DFT results

FeNiPdPt (space group I-4m2) was studied in r2SCAN meta-GGA, where its per-atom electron population of the occupied Pt(5d) states equals 9.1 and its occupied Pt 5d band center relative to the Fermi level equals -3.69 eV. MnLi2Cl5 (space group Cm) was studied in r2SCAN+U, where its ⟨V_Bader⟩(Li) equals 3.8 Å³, its ⟨V_Bader⟩(Mn) equals 10.2 Å³ and its ⟨V_Bader⟩(Cl) equals 33.3 Å³. HgRb2F6 (space group Fm-3m) was studied in r2SCAN meta-GGA, where its electric field gradient (EFG) Vzz at rubidium nuclei equals 0.00 ×10²¹ V/m², its electric field gradient (EFG) Vzz at fluorine nuclei equals 20.0 ×10²¹ V/m² and its electric field gradient asymmetry η at the fluorine nucleus equals 0.00. Al3V2Ti (space group Cmmm) was studied in r2SCAN meta-GGA, where its elastic stiffness constant C11 equals 147 GPa, its elastic stiffness constant C12 equals 110 GPa, its elastic stiffness constant C13 equals 76.5 GPa, its elastic stiffness constant C22 equals 151 GPa, its elastic stiffness constant C23 equals 92.9 GPa and its elastic stiffness constant C33 equals 192 GPa. Gd4Zn5Ge6 (space group Cmc21) was studied in r2SCAN meta-GGA, where its volume per atom equals 20 Å³/atom. Experimentally, Gd4Zn5Ge6 (Cmc21) has a volume of 20.38 Å³/atom (diffraction). ScAlCr2S6 (space group R3) was studied in r2SCAN shifted to the HSE06 gap, where its calculated absorption onset energy minus bandgap equals 0.45 eV, its optical absorption edge at 10 μm⁻¹ (direct transitions only) equals 2.29 eV, its direct absorption coefficient at 589 nm equals 4.7 per μm and its limiting efficiency of a 0.5-micrometre-thick solar cell based on the direct absorption spectrum equals 16.7 %. Pt4La3Ge2Si2 (space group Immm) was studied in r2SCAN meta-GGA, where its elastic stiffness constant C44 equals 40.0 GPa, its elastic stiffness constant C55 equals 46.9 GPa and its elastic stiffness constant C66 equals 28.5 GPa. Within r2SCAN meta-GGA, Sr2Zn5Sn3 (space group Ibam) is found to have a ⟨V_Bader⟩(Sr) of 20.1 Å³, a ⟨V_Bader⟩(Zn) of 19.6 Å³ and a ⟨V_Bader⟩(Sn) of 30.6 Å³. Within r2SCAN meta-GGA, Sn6PdCa2 (space group Amm2) is found to have a reflectance at a wavelength of 450 nm of 56 %, a reflectance at a wavelength of 550 nm of 61 %, a reflectance at a wavelength of 633 nm of 62 % and a reflectance at a wavelength of 650 nm of 62 %. Zn3W2Y4C3 (space group C2/c) was studied in r2SCAN meta-GGA, where its density of states at the Fermi energy equals 0.45 per eV per atom. RuNiY2 (space group Amm2) was studied in r2SCAN meta-GGA, where its Ru NQCC (absolute value) equals 40.2 MHz and its highest nuclear quadrupole resonance frequency of ruthenium equals 11.0 MHz. C2H8Cl2CoN4S2 (space group Cc) was studied in r2SCAN+rVV10, where its B/G ratio equals 2.30, its longitudinal sound velocity vL equals 3.56 km/s, its S-wave velocity VS equals 1.87 km/s, its Debye-averaged speed of sound equals 2.09 km/s, its Debye temperature (ΘD) equals 268 K and its lower limit of lattice thermal conductivity equals 0.75 W/mK.